[r²SCAN] cubic BiBO₃ in P2₁3, #198: bulk elastic modulus = 0 GPa
[r²SCAN+U+rVV10] triclinic AlPO₄ in P1̄, #2: heat of formation = -2.9 eV/atom; vs lab value: AlPO4 (phase not stated): formation enthalpy = -1733.8 kJ/mol (single crystal, 298 K)
[r²SCAN] orthorhombic VRu₃Ir₂ in Cmcm, #63: √⟨v_F²⟩ = 3.98 10⁵ m/s, plasma frequency along the a axis = 4.77 eV, intraband plasma frequency for b-axis polarisation = 4.68 eV, ω_p,c = 3.83 eV
[r²SCANh] Y3Ga5O12 in Ia-3d: calculated E_g = 5.2 eV; vs lab value: optical gap = 5.5 eV (295 K, absorption onset)
[r²SCAN] rhombohedral ordered K₀.₅Na₀.₅MgH₃ in R32, #155: ρ_calc = 1.62 g cm⁻³, energy above the convex hull of competing phases = 12 meV per atom, E_coh per atom = 2.25 eV/atom
[r²SCAN] calcite-type FeBO₃: shear modulus μ = 102 GPa, Young's modulus E = 260 GPa; vs lab value: shear modulus = 115.1 GPa (trigonal, 298 K, Hill average from measured single-crystal stiffnesses, Brillouin scattering)
[r²SCAN+rVV10] Fr2O in P-3m1: heat of formation = -1.1 eV/atom
[r²SCAN+rVV10] tetragonal GeMoO₅ in P4/n, #85: magnetic moment = 0.0 Bohr magnetons per atom